{"compound": "Mo₄O₅", "space_group": "I4₁/amd", "method": "r²SCAN", "mean atomic volume [Å³ per atom]": 11.8}
{"compound": "Y₂Cu₅Bi", "space_group": "P4/mmm", "method": "r²SCAN", "mean atomic volume [Å³ per atom]": 17.6}
{"compound": "Cs₄NaPbNS₃", "space_group": "P-1", "method": "r²SCAN", "mean atomic volume [Å³ per atom]": 36.5}
{"compound": "sodium tetraiodoindate (NaInI₄)", "space_group": "P2₁2₁2₁", "experiment": "NaInI4 (P21/c): volume = 42.34 Å³/atom (diffraction)", "method": "r²SCAN+rVV10", "mean atomic volume [Å³ per atom]": 40.3}
{"compound": "ZrNb₂O₇", "space_group": "Ima2", "method": "r²SCAN+rVV10", "mean atomic volume [Å³ per atom]": 12.3}
{"compound": "GeWTe₃", "space_group": "Pnma", "method": "r²SCAN+rVV10", "mean atomic volume [Å³ per atom]": 27.2}
{"compound": "Cs₃RuO₂", "space_group": "P4₂/mnm", "method": "r²SCANh", "mean atomic volume [Å³ per atom]": 29.6}
{"compound": "TiTaMn₆", "space_group": "Fm-3m", "method": "r²SCAN", "mean atomic volume [Å³ per atom]": 14.5}
{"compound": "MnScO₃", "space_group": "R3m", "method": "r²SCAN", "mean atomic volume [Å³ per atom]": 11.0}
{"compound": "Be₄SnS₄", "space_group": "P-3m1", "method": "r²SCAN+rVV10", "mean atomic volume [Å³ per atom]": 18.7}
{"compound": "GeRuO₃", "space_group": "Pmn2₁", "method": "r²SCAN", "mean atomic volume [Å³ per atom]": 10.2}
{"compound": "TlRuO4", "space_group": "P21/c", "method": "r²SCAN", "mean atomic volume [Å³ per atom]": 12.2}